Computed values

Task: estimate the AM05 result for lead magnesium sulfide (Pb4MgS5) (R-3m, #166) (P = 2 GPa).
Answer: volume 23 Å³ per atom

Task: estimate the r2SCAN result for indium gallium phosphide (InGa2P3) (I-4m2, #119) (+2.4% isotropic strain within the (001) plane).
Answer: volume 23 Å³ per atom

Task: estimate the PBEsol result for PbSi3O8 (P2/m, #10).
Answer: volume 9 Å³ per atom

Task: estimate the LDA result for GeSi3 (Pmmn).
Answer: volume 20 Å³ per atom

Q: What does r2SCAN give for barium strontium ruthenium oxide (Ba2SrRuO6) (I4/m, #87) (-1.5% isotropic strain within the (001) plane) (remark: not the ground state)?
A: The volume is 15 Å³ per atom.

Task: estimate the HSE12 result for intermetallic W3Zn2CdAl6 (Fmmm, #69).
Answer: volume 15 Å³ per atom

Q: What does SevenNet-l3i5 (machine-learned potential) give for PrOF (P4/nmm)?
A: The volume is 14 Å³ per atom.

Q: What does MS-PBEl give for Ga3NAs2 (P3m1, #156)?
A: The volume is 19 Å³ per atom.

Q: What does r2SCAN+rVV10 give for MgTiRuIr (F-43m) (+2% biaxial strain in the (111) plane)?
A: The volume is 15 Å³ per atom.

Q: What does PBEsol give for MgAgAs-type SnAuSc (-1% [001] uniaxial strain)?
A: The volume is 22 Å³ per atom.
In experiments on unstrained SnAuSc (F-43m), the volume is 22.04 Å³/atom (diffraction).

Q: What does optB88-vdW give for GaIn4As3Sb2 (R3m, #160) (+0.5% isotropic strain within the (11-20) plane)?
A: The volume is 32 Å³ per atom.

Q: What does PET-OMat-S (machine-learned potential) give for Mn3Mg3Se4Te2 (P3m1, #156) (remark: not the ground state)?
A: The volume is 29 Å³ per atom.

Q: What does mBEEF give for TaNbWMo (F-43m)?
A: The volume is 16 Å³ per atom.

Task: estimate the optB86b-vdW result for MgGeAs2 (I-42d, #122).
Answer: volume 25 Å³ per atom

Task: estimate the MACE-MPA-0 (machine-learned potential) result for intermetallic CrRh2 (C2/m, #12).
Answer: volume 13 Å³ per atom

Q: What does MACE-MPA-0 (machine-learned potential) give for YHfNO2 (I212121)?
A: The volume is 13 Å³ per atom.

Q: What does vdW-DF-cx give for Zn4MgS4Se (R3m, #160)?
A: The volume is 21 Å³ per atom.

Q: What does r2SCAN give for palladium nickel phosphide (PdNiP) (P-62m, #189)?
A: The volume is 12 Å³ per atom.

Q: What does r2SCAN give for wurtzite CdS?
A: The volume is 25 Å³ per atom.
As measured, it has a volume of 25.12 Å³/atom (diffraction).

Q: What does PET-OMAD-S (machine-learned potential) give for Tl3NbS4 (I-43m)?
A: The volume is 27 Å³ per atom.

Q: What does LDA give for Zn3Cd2S2Te3 (R3m, #160) (P = 1.5 GPa)?
A: The volume is 25 Å³ per atom.

Q: What does revTPSS give for cubic Laves phase Cr2Ti (-3% isotropic strain within the (001) plane)?
A: The volume is 13 Å³ per atom.
As measured, unstrained Cr2Ti (P63/mmc) has a volume of 14.05 Å³/atom (diffraction).

Task: estimate the r2SCAN result for Ni2GeS4 (I-42m).
Answer: volume 19 Å³ per atom

Q: What does r2SCAN give for AlIn3P2Sb2 (Pmm2, #25)?
A: The volume is 29 Å³ per atom.